DFT results

formula  space group  theory  remark  theoretical energy band gap [eV]  measured
orthorhombic Cs3TaTe2S2  Pnma, orthorhombic  HSE06  -  2.81  -
orthorhombic PHF4  Cmcm, orthorhombic  HSE06  -  9.97  -
cubic K8Ni3H12Br2  Pm-3m, cubic  HSE06  -  3.59  -
orthorhombic MgIn4ON4  Cmc21, orthorhombic  r²SCAN+rVV10  -  0.47  -
sulvanite-type Cu3TaSe4  P-43m  r²SCAN  -  1.78  band gap = 2.36 eV (powder, optical measurement)
AlSiAsO5  C2/c  HSE06  -  5.26  -
tetragonal CaSc2Hf3Pt4Sn3Bi2Te  P-4m2, tetragonal  HSE06  -  0.00  -
trigonal Pd5CuHg3  P-31m, trigonal  r²SCAN  -  0.00  -
monoclinic CaDyTiTaO4N2  Pc, monoclinic  HSE06  4f levels left out  2.77  -
monoclinic Sc3Se4  C2/m, monoclinic  r²SCAN+rVV10  -  0.00  -
trigonal SrOs2O6  P-31m, trigonal  HSE06  -  2.36  -
triclinic MgCrP2O7  P-1, triclinic  r²SCAN+U  -  2.48  -
Cr4Ti5GeO18  P1  r²SCAN+U  -  2.02  -
cubic Ba4ZnGa12Ge4P6  I-43m, cubic  HSE06  -  1.10  -
triclinic HfP2O7  P-1, triclinic  HSE06  -  7.35  -
orthorhombic ScMoB4  Pbam, orthorhombic  DD-r²SCANH with spin-orbit coupling  -  0.31  -